DFT results

r2SCAN gives orthorhombic AlGeH4NO4 in No. 33 a bulk modulus B0 of 48 GPa.

rev-vdW-DF2 gives α-MoO3 in Pnma a cell volume per atom of 12.9 Å³ per atom. In the lab, it shows a volume of 12.68 Å³/atom (293 K, diffraction).